DFT results

DFT (PBEsol) run on HgZn3Te4 (Amm2), Imm2-type ordering finished: density = 6.379 g/cm³, mean distance to the nearest neighbour = 2.652 Å, lattice constant a = 4.366 Å, lattice constant b = 8.740 Å, lattice constant c = 12.38 Å
DFT (PBE) run on SnHfGe2O8 (Cm) finished: density = 6.295 g/cm³, mean distance to the nearest neighbour = 1.937 Å, lattice constant a = 10.73 Å, lattice constant b = 3.896 Å, lattice constant c = 7.711 Å, β of the conventional cell = 111.0 °
DFT (PBEsol) run on α-silicon nitride, biaxial ε∥ = -2.25%, (0001) plane finished: mean electron effective mass = 0.70 m_e; vs experiment: Si3N4 (amorphous): electron mass = 0.5 m_e (film, approximate value)
DFT-LDA run on PbHfBa2O6 (P4/mmm) finished: shear modulus (Hill average) = 91.38 GPa, Young's modulus (Hill average) = 230.2 GPa, Poisson's ratio (Hill average) = 0.260, longitudinal speed of sound in a polycrystal = 5.708 km/s, transverse speed of sound in a polycrystal = 3.252 km/s
DFT (PBEsol) run on MoTaN2 (P-3m1), in the VMoN2 lattice finished: calculated band gap = 0.0 eV
B3PW91 run on AlGaIn2N4 (P-4m2) finished: calculated band gap = 2.1 eV
PBE+U run on YCrO3 (yttrium chromite) (R-3c) finished: net magnetic moment = 0.0 μB/atom
DFT (PBEsol) run on Ga2PAs (P3m1), biaxial ε∥ = -3%, (0001) plane finished: energy relative to the unstrained cell = 23.94 meV/atom, mean in-plane stress, positive in tension = -6.135 GPa
DFT (PBEsol) run on SiO2 (silica) (Cmcm) (remark: doubtful) finished: hole mass (harmonic mean over directions) = 1.935 m_e
MACE-MPA-0 (machine-learned potential) run on GaAl3O6 (R3), -1% uniaxial strain along [0001] finished: energy relative to the unstrained cell = 1.058 meV/atom, uniaxial stress, positive in tension = -3.611 GPa
PET-MAD-S 1.6 (machine-learned potential) run on SnSi5 (P3m1), biaxial ε∥ = +1%, (0001) plane finished: lowest optical phonon at the zone centre (negative if imaginary) = 69.53 cm⁻¹
rev-vdW-DF2 run on Ge2BiGaS5 (P3m1) finished: calculated smallest direct gap = 0.583 eV
DFT (PBE) run on Ag2BaGeS4 (I-42m), biaxial ε∥ = +1%, (001) plane finished: volume = 25 Å³/atom; vs experiment: unstrained Ag2BaGeS4 (I-42m): volume = 23.36 Å³/atom (diffraction)
PBE+D3(BJ) run on Ga4TeSe2S (P3m1) finished: calculated smallest direct gap = 0.600 eV
PBE+D2 run on alpha-magnesium chloride (R-3m) (remark: without LO-TO splitting) finished: highest zone-center phonon frequency = 341 cm-1
DFT (PBEsol) run on hcp copper (P63/mmc), biaxial ε∥ = +1%, (0001) plane (remark: without LO-TO splitting) finished: highest zone-center phonon frequency = 256 cm-1
PBE0@PBE run on cubic cadmium fluoride, biaxial ε∥ = +2%, (111) plane finished: calculated smallest direct gap = 6.171 eV; vs experiment: unstrained CdF2 (Fm-3m): smallest direct gap = 8.4 eV
DFT (PBEsol) run on AlFe2Mn (I4/mmm), +2% biaxial strain parallel to (100), zero out-of-plane strain finished: largest spin moment on one atom = 2.253 μB, energy relative to the unstrained cell = 14.28 meV/atom, mean in-plane stress, positive in tension = 10.04 GPa
DFT (PBE) run on AlFe2B2 MAB phase, biaxial ε∥ = -1%, (100) plane finished: volume = 9 Å³/atom; vs experiment: unstrained AlFe2B2 (Cmmm): volume = 9.28 Å³/atom (diffraction)
DFT (PBE) run on Co3S4 (Fd-3m) finished: density = 5.055 g/cm³, mean distance to the nearest neighbour = 2.165 Å, lattice constant a = 9.290 Å, mean distance from the S site to its 4 nearest neighbours = 2.225 Å; vs experiment: density = 4.85 g/cm³ (linnaeite, calculated from X-ray cell), a = 9.4 Å (spinel)
DFT (PBEsol) run on MnPd3B2C2 (P-6m2) (remark: doubtful: it includes the strain energy of another functional's geometry) finished: formation energy = 0.4 eV/atom
r2SCAN+D3(BJ) run on CuF2 (copper(II) fluoride) (Pbca), +1% axial strain along [100] at fixed cross-section finished: net magnetic moment = 0.0 μB/atom
DFT (PBE) run on PbTiO3 (Pm-3m), on the lattice of PbHfO3 (remark: doubtful) finished: mean electron effective mass = 0.79 m_e
PET-MAD-S 1.6 (machine-learned potential) run on PbSn3Si (R3m) finished: bulk modulus = 43 GPa